Computed values

We ran r2SCAN on AgZn₂InS₄ (I-4) and found that its calculated least direct gap is 1.43 eV.

When NiAsO3 (P-1) is calculated with r²SCAN+U, the calculated least direct gap is 2.76 eV.

When Fe₂TiSi (Fm-3m) is calculated with HSE06, the calculated least direct gap is 2.11 eV. In the lab, Fe2TiSi (full Heusler L2_1, Fm-3m) shows a band gap of 0.4 eV (film, 300 K, optical absorption).

We ran HSE06 on BaVTeO₆ (P-31c) and found that its calculated least direct gap is 3.20 eV and its calculated band gap with spin-orbit coupling is 3.17 eV.

We ran HSE06 on pre-perovskite PbTiO3 (I4/m) and found that its calculated least direct gap is 3.61 eV, its density is 6.80 g/cm³ and its energy above competing phases is -18 meV/atom. As measured, PbTiO3 (P4mm) has a density of 7.9 g/cm³ (single crystal).

We ran r2SCAN on CdGaON (Pca2₁) and found that its calculated least direct gap is 0.87 eV.

We ran HSE06 on SrAg₂SiS₄ (I-42m) and found that its calculated least direct gap is 2.41 eV.

We ran r²SCAN+rVV10 on Ca4Te3S (P4/mmm) and found that its calculated least direct gap is 1.85 eV.

When Sb₂S₃ (P2₁/c) is calculated with HSE06+D3, the calculated least direct gap is 1.96 eV, the density is 4.72 g/cm³ and the energy above competing phases is 43 meV/atom. In the lab, Sb2S3 (Pnma) shows a smallest direct gap of 1.72 eV (single crystal, optical absorption). In the lab, Sb2S3 (black, Pnma) shows a density of 4.64 g/cm³ (298 K).

When Hf₃PSe₃ (I4₁32) is calculated with r²SCAN+rVV10, the calculated least direct gap is 0.36 eV.

When SnBr₂ (Pnma) is calculated with HSE06, the calculated least direct gap is 3.12 eV. In the lab, it shows a band gap of 3.5 eV (single crystal, 300 K, optical absorption).

When YBi₃O₆ (R-3) is calculated with HSE06, the calculated least direct gap is 3.62 eV.